Calculated properties

| formula | space group | system | method | remark | calculated E$_{g}$ (direct) [eV] | measured |
|---|---|---|---|---|---|---|
| ZrNbNO3 | P21 | - | SCAN | - | 2.971 | - |
| zinc-blende AlP | F-43m | - | HSE06 hybrid DFT | - | 4.020 | smallest direct gap = 3.6 eV (cubic, 4.2 K, at Γ point) |
| NaBiZr$_{2}$O$_{6}$ | P4/mmm, tetragonal | - | mBJ | - | 3.705 | - |
| Ca$_{3}$H$_{2}$I$_{4}$ | I4/mmm, tetragonal | under 6 GPa | r²SCAN+rVV10 | - | 2.296 | - |
| Zr$_{3}$Si$_{3}$N$_{8}$ | R-3m, rhombohedral | - | vdW-DF-cx | - | 1.473 | - |
| Cd$_{3}$SSe$_{2}$ | P-3m1, trigonal | - | r2SCAN meta-GGA | doubtful: the gap is so narrow that the bands may be crossed or inverted | 0.741 | - |
| LuInGa$_{2}$O$_{6}$ | P-3m1, trigonal | lattice fixed to that of ScInGa$_{2}$O$_{6}$ | HSEsol | - | 4.039 | - |
| α-germanium nitride | - | uniaxially strained by +1% along [0001] | HSE06@PBE | - | 3.433 | - |
| gallium phosphide | P6$_{3}$/mmc, hexagonal | - | HSE06@PBE | - | 1.513 | GaP (F-43m): smallest direct gap = 2.78 eV (298 K, at zone centre) |
| rubidium hexafluoroarsenate | R-3, rhombohedral | - | DFT (PBE) | - | 4.928 | - |
| ScGe2SbTe5 | P3m1 | -3% biaxial strain in the (0001) plane, other dimensions held | HSE06 hybrid DFT | doubtful: the step to a band edge, which was taken from another method's bands, may not hold here | 0.492 | - |
| cubic tungsten(VI) oxide | - | (001) in-plane biaxial strain of +1% | HSE06 hybrid DFT | - | 2.605 | unstrained WO3 (P21/c): smallest direct gap = 3.5 eV (direct optical gap, photoelectrochemical) |
| rutile tin dioxide | P4$_{2}$/mnm, tetragonal | (001) in-plane biaxial strain of +1% | HSE06@PBE | - | 2.898 | SnO2 (P42/mnm): band gap = 3.6 eV (n-type) |
| Al$_{4}$B$_{4}$N$_{7}$P | Pmm2, orthorhombic | - | rev-vdW-DF2 | - | 1.637 | - |
| InGaO3 | I4/mcm | - | PBE+D3(BJ) | - | 0.429 | InGaO3 (β-Ga2O3 type, C2/m): band gap = 3.3 eV (approximate) |
| alpha-Si3N4 | P31c | - | HSE06@PBE | - | 6.195 | optical gap = 5.6 eV (powder, diffuse reflectance edge) |